{"compound": "triclinic Ba3Mo4O16Sr", "space_group": "#1", "system": "substitutional N impurity at the O site (N_O) (site 16 of 16), substitution level 1/32", "method": "GGA-PBEsol", "substitution energy [eV]": 5.19}
{"compound": "β-Y2Si2O7", "space_group": "C2/m", "system": "(110) surface, 10.8 Å film", "method": "vdW-DF-cx", "ionization energy [eV]": 6.20}
{"compound": "delta-AuSn", "space_group": "P63/mmc", "system": "(11-20) surface, 6.5 Å film", "method": "PW91", "remark": "doubtful: it includes the strain energy of another functional's geometry", "surface energy σ [J m⁻²]": 0.61}
{"compound": "TiNbCN", "space_group": "R3m", "system": "(11-20) surface, 7.7 Å film", "method": "vdW-DF-C09", "remark": "doubtful", "electronic DOS in a window of about ±0.2 eV centered on the Fermi energy [states/eV per atom]": 0.448}
{"compound": "CaMg2Bi2", "space_group": "P-3m1", "system": "Sb substituting for Bi, 1 in 12", "method": "r²SCAN", "lattice parameter a [angstrom]": 4.739, "lattice parameter c [angstrom]": 7.693, "avg. dopant–NN distance (7 neighbors) [angstrom]": 3.061, "per-atom volume change ΔV/V_0 [%]": -0.471}
{"compound": "α-titanium (0001)", "system": "4.6 Å thick", "method": "GGA-PBEsol", "surface energy σ [J m⁻²]": 2.05, "observed": "Ti (P63/mmc): mean surface energy = 1.7 J/m²"}
{"compound": "orthorhombic AsIn3PSb (100)", "space_group": "#44", "system": "8.7 Å thick", "method": "r²SCAN", "mean nearest-neighbour distance [angstrom]": 2.621, "film thickness measured between the outermost atomic centers [angstrom]": 7.222, "shortest interatomic contact [angstrom]": 2.532}
{"compound": "tetragonal GeO2 (germanium dioxide)", "space_group": "#96", "method": "r²SCAN", "volume [Å^3/atom]": 14.7, "observed": "GeO2 (P42/mnm): volume = 9.20 Å³/atom (diffraction)"}
{"compound": "GaScN2", "space_group": "P-4m2", "system": "neutral H interstitial, 32-atom cell, from the pure elements", "method": "r²SCAN", "defect formation enthalpy ΔH_f [eV]": 1.65}
{"compound": "hexagonal HfSi (hafnium monosilicide)", "space_group": "#194", "system": "(11-20) surface plane, 13.1 Å thick", "method": "GGA-PBE", "surface energy σ [J m⁻²]": 1.66}
{"compound": "trigonal AsGa2Sb (11-20)", "space_group": "#156", "system": "8.4 Å thick", "method": "HSE06+D4", "calculated energy gap [eV]": 1.65, "observed": "bulk GaAs0.5Sb0.5 (alloy, F-43m): band gap = 0.81 eV"}
{"compound": "tungstenite (tungsten disulfide)", "space_group": "#194", "system": "(0001) biaxial strain, ε_∥ = +2.4%", "method": "WC", "calculated largest spacing between adjacent energy levels near the Fermi level [eV]": 0.740, "calculated occupied-unoccupied gap [eV]": 0.740, "observed": "unstrained WS2 (P63/mmc): band gap = 1.32 eV (indirect, bulk)"}
{"compound": "trigonal Ge2SeSnTe2", "space_group": "#156", "system": "neutral Sn vacancy (V_Sn), supercell of 24 atoms", "method": "GGA-PBEsol", "calculated largest spacing between adjacent energy levels near the Fermi level [eV]": 0.590, "calculated occupied-unoccupied gap [eV]": 0.000}
{"compound": "rhombohedral CdPTe3", "space_group": "#148", "system": "freestanding sheet, 2L", "method": "HSE06@PBE", "CBM depth below vacuum [eV]": 4.21}
{"compound": "tetragonal AgAlCo (100)", "space_group": "#107", "system": "4.3 Å thick", "method": "GGA-PBE", "electronic DOS in a window of about ±0.2 eV centered on the Fermi energy [states/eV per atom]": 1.452}
{"compound": "rhombohedral AsCdPSn (11-20)", "space_group": "#160", "system": "8.5 Å thick", "method": "DFT-LDA", "remark": "doubtful: it includes the strain energy of another functional's geometry", "surface energy σ [J m⁻²]": 0.64}
{"compound": "wurtzite zinc telluride", "space_group": "#186", "method": "GGA-PBEsol", "volume [Å^3/atom]": 27.7, "observed": "volume = 27.59 Å³/atom (diffraction)"}
{"compound": "Ta2B", "space_group": "Pbcn", "system": "(001) surface, 5.6 Å film", "method": "GGA-PBEsol", "E_vac − E_F [eV]": 4.33}
{"compound": "monoclinic AsNbP3Ta3", "space_group": "#8", "method": "LAK", "remark": "doubtful: it includes the strain energy of another functional's geometry", "ΔE_f [eV atom⁻¹]": -0.86}
{"compound": "monoclinic C4Hf2MoZr (010)", "space_group": "#12", "system": "6.5 Å thick", "method": "PET-OMat-S (machine-learned potential)", "surface energy σ [J m⁻²]": 2.75}
{"compound": "TaNbN2", "space_group": "Pmm2", "system": "neutral N vacancy (next to 2 Nb and 4 Ta), 32-atom cell", "method": "GGA-PBE", "average outward movement of the atoms coordinating the defect site [angstrom]": 0.012, "maximum change in position of a host atom [angstrom]": 0.015}
{"compound": "Sr2NiWO6", "space_group": "I4/m", "system": "Nb substituting for W, 1 in 4", "method": "GGA-PBEsol", "lattice parameter a [angstrom]": 5.511, "lattice parameter c [angstrom]": 7.886, "avg. dopant–NN distance (6 neighbors) [angstrom]": 1.974, "per-atom volume change ΔV/V_0 [%]": -0.548}
{"compound": "zinc-blende GaAs", "space_group": "F-43m", "system": "neutral Li interstitial, 32-atom cell", "method": "GGA-PBE", "maximum change in position of a host atom [angstrom]": 0.062}
{"compound": "orthorhombic F8Na3Zr", "space_group": "#63", "system": "neutral F vacancy (V_F) (next to 1 Na and 1 Zr), supercell of 24 atoms", "method": "GGA-PBE", "average outward movement of the atoms coordinating the defect site [angstrom]": -0.001, "maximum change in position of a host atom [angstrom]": 0.784}